Relaxed structures from a DFT study of 2H-MoSe2 (P63/mmc) with Cl on 1.56% of the Se sites (5.0×10²⁰ cm⁻³); bulk layered crystal, periodic array of neutral dopants, at the undoped r2SCAN+rVV10 lattice

They can include metastable forms, forms that only their symmetry keeps from distorting, and reference structures, such as a clean host or a free molecule. Many lattices were held, and may come from another functional.

A doped cell (1 Cl, 32 Mo and 63 Se atoms, net moment 0.3 μB), relaxed in r2SCAN+rVV10 on the undoped crystal's lattice:
96
Lattice="0 0 -13.0926 6.6107 -11.45 0 -13.2214 0 0" pbc="T T T"
Se -4.958 -10.496 -11.477
Se -1.653 -10.496 -11.475
Se 1.653 -10.496 -11.475
Se 4.958 -10.496 -11.477
Se -6.611 -7.633 -11.477
Se -3.306 -7.633 -11.476
Se 0 -7.633 -11.476
Se 3.306 -7.633 -11.476
Se -8.264 -4.771 -11.475
Se -4.958 -4.771 -11.475
Se -1.652 -4.771 -11.476
Se 1.652 -4.771 -11.476
Se -9.916 -1.909 -11.475
Se -6.611 -1.908 -11.476
Se -3.305 -1.909 -11.475
Se 0 -1.908 -11.476
Mo -6.611 -9.542 -9.818
Mo -3.307 -9.542 -9.814
Mo 0 -9.541 -9.814
Mo 3.307 -9.542 -9.814
Mo -8.262 -6.68 -9.814
Mo -4.959 -6.68 -9.814
Mo -1.652 -6.679 -9.814
Mo 1.652 -6.679 -9.814
Mo -9.917 -3.817 -9.814
Mo -6.611 -3.816 -9.814
Mo -3.304 -3.817 -9.814
Mo 0 -3.817 -9.814
Mo -11.569 -0.953 -9.814
Mo -8.263 -0.955 -9.814
Mo -4.959 -0.955 -9.814
Mo -1.652 -0.953 -9.814
Se -4.961 -10.494 -8.153
Se -1.653 -10.496 -8.154
Se 1.653 -10.496 -8.154
Se 4.961 -10.494 -8.153
Se -6.611 -7.636 -8.153
Se -3.306 -7.634 -8.153
Se 0 -7.633 -8.153
Se 3.306 -7.634 -8.153
Se -8.263 -4.771 -8.154
Se -4.958 -4.771 -8.154
Se -1.652 -4.771 -8.153
Se 1.652 -4.771 -8.153
Se -9.916 -1.908 -8.154
Se -6.611 -1.908 -8.153
Se -3.305 -1.908 -8.154
Se 0 -1.908 -8.153
Cl -6.611 -9.542 -4.871
Se -3.307 -9.544 -4.941
Se 0 -9.54 -4.94
Se 3.307 -9.544 -4.941
Se -8.261 -6.68 -4.941
Se -4.961 -6.68 -4.941
Se -1.659 -6.683 -4.934
Se 1.659 -6.683 -4.934
Se -9.918 -3.818 -4.94
Se -6.611 -3.814 -4.945
Se -3.304 -3.818 -4.94
Se 0 -3.81 -4.934
Se -11.568 -0.952 -4.941
Se -8.261 -0.955 -4.945
Se -4.96 -0.955 -4.945
Se -1.654 -0.952 -4.941
Mo -4.946 -10.503 -3.273
Mo -1.656 -10.498 -3.282
Mo 1.656 -10.498 -3.282
Mo 4.946 -10.503 -3.273
Mo -6.611 -7.62 -3.273
Mo -3.32 -7.642 -3.274
Mo 0 -7.633 -3.276
Mo 3.32 -7.642 -3.274
Mo -8.26 -4.772 -3.282
Mo -4.962 -4.772 -3.282
Mo -1.653 -4.771 -3.276
Mo 1.653 -4.771 -3.276
Mo -9.915 -1.904 -3.282
Mo -6.611 -1.908 -3.281
Mo -3.306 -1.904 -3.282
Mo 0 -1.892 -3.274
Se -3.308 -9.554 -1.612
Se 3.308 -9.554 -1.612
Se -6.611 -9.542 -1.617
Se 0 -9.546 -1.618
Se -8.252 -6.676 -1.612
Se -4.97 -6.676 -1.612
Se -1.658 -6.682 -1.616
Se 1.658 -6.682 -1.616
Se -9.912 -3.815 -1.618
Se -6.611 -3.815 -1.618
Se -3.309 -3.815 -1.618
Se 0 -3.811 -1.616
Se -8.262 -0.955 -1.618
Se -4.959 -0.955 -1.618
Se -11.56 -0.946 -1.612
Se -1.662 -0.946 -1.612

A doped cell (1 Cl, 32 Mo and 63 Se atoms, net moment 1 μB), relaxed in r2SCAN+rVV10 on the undoped crystal's lattice:
96
Lattice="0 0 -13.0926 6.6107 -11.45 0 -13.2214 0 0" pbc="T T T"
Se -4.957 -10.498 -11.48
Se -1.652 -10.497 -11.479
Se 1.652 -10.497 -11.479
Se 4.957 -10.498 -11.48
Se -6.611 -7.635 -11.48
Se -3.305 -7.636 -11.477
Se 0 -7.635 -11.478
Se 3.305 -7.636 -11.477
Se -8.263 -4.773 -11.478
Se -4.959 -4.773 -11.478
Se -1.653 -4.773 -11.479
Se 1.653 -4.773 -11.479
Se -9.916 -1.91 -11.478
Se -6.611 -1.91 -11.479
Se -3.306 -1.91 -11.478
Se 0 -1.91 -11.479
Mo -6.611 -9.545 -9.821
Mo -3.306 -9.544 -9.818
Mo 0 -9.543 -9.818
Mo 3.306 -9.544 -9.818
Mo -8.262 -6.682 -9.818
Mo -4.959 -6.682 -9.818
Mo -1.653 -6.681 -9.818
Mo 1.653 -6.681 -9.818
Mo -9.916 -3.819 -9.818
Mo -6.611 -3.818 -9.818
Mo -3.305 -3.819 -9.818
Mo 0 -3.819 -9.819
Mo -11.569 -0.956 -9.819
Mo -8.263 -0.956 -9.818
Mo -4.958 -0.956 -9.818
Mo -1.652 -0.956 -9.819
Se -4.96 -10.497 -8.158
Se -1.653 -10.498 -8.158
Se 1.653 -10.498 -8.158
Se 4.96 -10.497 -8.158
Se -6.611 -7.638 -8.157
Se -3.306 -7.635 -8.157
Se 0 -7.636 -8.158
Se 3.306 -7.635 -8.157
Se -8.263 -4.773 -8.157
Se -4.958 -4.773 -8.157
Se -1.653 -4.773 -8.157
Se 1.653 -4.773 -8.157
Se -9.916 -1.91 -8.158
Se -6.611 -1.91 -8.157
Se -3.305 -1.91 -8.158
Se 0 -1.91 -8.159
Cl -6.611 -9.64 -4.947
Se -3.304 -9.537 -4.939
Se 0 -9.539 -4.937
Se 3.304 -9.537 -4.939
Se -8.249 -6.686 -4.921
Se -4.972 -6.686 -4.921
Se -1.655 -6.676 -4.934
Se 1.655 -6.676 -4.934
Se -9.915 -3.82 -4.936
Se -6.611 -3.822 -4.928
Se -3.307 -3.82 -4.936
Se 0 -3.811 -4.931
Se -11.566 -0.959 -4.943
Se -8.261 -0.958 -4.941
Se -4.961 -0.958 -4.941
Se -1.655 -0.959 -4.943
Mo -4.955 -10.503 -3.288
Mo -1.655 -10.499 -3.283
Mo 1.655 -10.499 -3.283
Mo 4.955 -10.503 -3.288
Mo -3.305 -7.637 -3.274
Mo 0 -7.628 -3.276
Mo 3.305 -7.637 -3.274
Mo -8.27 -4.768 -3.268
Mo -4.952 -4.768 -3.268
Mo -1.654 -4.767 -3.273
Mo 1.654 -4.767 -3.273
Mo -9.918 -1.907 -3.28
Mo -6.611 -1.908 -3.275
Mo -3.304 -1.907 -3.28
Mo 0 -1.893 -3.275
Mo -6.611 -7.575 -3.204
Se -3.312 -9.551 -1.623
Se 3.312 -9.551 -1.623
Se -6.611 -9.527 -1.628
Se 0 -9.544 -1.621
Se -8.283 -6.659 -1.586
Se -4.938 -6.659 -1.586
Se -1.651 -6.679 -1.614
Se 1.651 -6.679 -1.614
Se -9.92 -3.807 -1.611
Se -6.611 -3.813 -1.611
Se -3.301 -3.807 -1.611
Se 0 -3.808 -1.615
Se -8.264 -0.952 -1.617
Se -4.957 -0.952 -1.617
Se -11.564 -0.936 -1.618
Se -1.658 -0.936 -1.618
